At the r²SCAN+U level, ScVO4 (P-1) shows a V/N of 14.2 Å^3/atom. Experimentally, ScVO4 (I41/amd) has a volume of 11.72 Å³/atom (diffraction).
According to an optimally tuned hybrid (PBE-based, with a spin-orbit correction), CdGeN2 (Pna2_1, orthorhombic) has a calculated lowest direct band gap minus fundamental band gap from the optimally tuned hybrid of 0.00 eV.
At the r2SCAN level, Cr (Im-3m, cubic) shows a mass density of 6.65 g/cc, a ΔE vs. competing phases of 0 meV per atom, an atomisation energy per atom of 3.49 eV atom⁻¹ and an electronic density of states at the Fermi level N(EF) of 0.10 per eV per atom. Experiment gives Cr (Im-3m) a density of 7.19 g/cm³ (wrought metal) and a cohesive energy of 4.1 eV per atom (sublimation energy).
At the r2SCAN level, Cd2Sc (Cmcm, orthorhombic) shows a V/N of 21.5 Å^3/atom.
According to the study of a defect (r²SCAN, against HSE06's band edges), interstitial Si (Si_i) in Gd2S3-type O3Y2 (Pnma, orthorhombic) has a ΔEf of the defect at midgap under optimal growth conditions for its formation of -1.71 eV and an interstitial formation energy at mid-gap (elemental reference) of -1.93 eV.
According to r2SCAN, HfRuGe2 (Pbam) has a heat of formation of -0.58 eV atom⁻¹.
According to r²SCAN+rVV10, a (31-2)-oriented surface of Co2Ni5 (C2/c, monoclinic) has a surface energy per unit area of 2.65 J m-2.
At the r2SCAN level, S4V3 (C2/m, monoclinic) shows a mass density of 4.01 g/cc, a ΔE vs. competing phases of -33 meV per atom, an atomisation energy per atom of 4.99 eV atom⁻¹ and an electronic density of states at the Fermi level N(EF) of 0.07 per eV per atom.
At the a learned potential, harmonic, on a structure that the potential relaxed and DFT didn't level, BiLuO3 (R3c, rhombohedral) shows a lowest Γ-point optical phonon frequency from a machine-learned potential (negative if imaginary) of 73 cm-1, a highest Γ-point phonon frequency without LO-TO splitting (machine-learning potential) of 654 cm-1, a minimum phonon frequency over cell-doubling q-points with a machine-learned interatomic potential (negative values denote imaginary frequencies) of 44 cm-1, a MLIP minimum phonon frequency ω_min (negative if imaginary, otherwise 0) of 0 cm-1, a highest phonon frequency from a machine-learned interatomic potential of 654 cm-1 and a ⟨ωph⟩ (ML potential) of 281 cm-1.
At the r2SCAN level, a (111)-oriented surface of OsTcTi2 (Fm-3m, cubic) shows a workfunction of 3.83 eV.
At the HSE06 level, BaNb2O6 (Pmma, orthorhombic) shows a calculated smallest valence-to-conduction band separation at the same k-point of 3.89 eV. In the lab, BaNb2O6 (C2221) shows a band gap of 3.77 eV (powder, diffuse reflectance).
At the r2SCAN level, a (11-22)-oriented surface of OZr3 (P6_322, hexagonal) shows a workfunction of 3.24 eV.